Calculated properties

crystal & space group & system & theory & remark & result & expt. \\
\hline
cubic perovskite CsF$_{3}$Hg & - & - & DFT (PBE) & - & volume 20.6 Å³ per atom & volume 19.09 Å³/atom (diffraction) \\
Cd$_{2}$PbS$_{2}$Se & P3m1 & - & DFT (PBEsol) & - & density 5.611 g/cm³; mean distance to the nearest neighbour 2.601 Å; lattice constant a 4.169 Å; lattice constant c 11.31 Å; mean distance from the Pb site to its 4 nearest neighbours 2.897 Å & - \\
Se$_{5}$TaTe$_{3}$W$_{3}$ & Pm & +0.75% uniaxial strain parallel to [100] & PBE+D3(BJ) & doubtful & density of states within about 0.4 eV of the Fermi level 0.291 states/eV per atom & - \\
Al$_{3}$AsGaSb$_{3}$ & Cm & +2% (100) biaxial strain, out-of-plane dimension fixed & DFT (PBEsol) & - & energy relative to the unstrained cell 8.937 meV/atom; mean in-plane stress, positive in tension 2.530 GPa & - \\
AlInN$_{3}$Y & P-3m1 & P-3m1 ordering, 33% unlike pairs & DFT (PBEsol) & - & hole mass (harmonic mean over directions) 0.621 m_e & - \\
Si$_{4}$TiZr & Amm2 & - & DFT (PBEsol) & doubtful & lattice constant c 14.02 Å & - \\
BaCaIN & Pmm2 & - & DFT (PBE) & - & volume 33.6 Å³ per atom & - \\
Ge$_{2}$PbSi & P3m1 & -3% biaxial strain parallel to (11-20) & MACE-MPA-0 (machine-learned potential) & - & energy relative to the unstrained cell 15.21 meV/atom; mean in-plane stress, positive in tension -3.136 GPa & - \\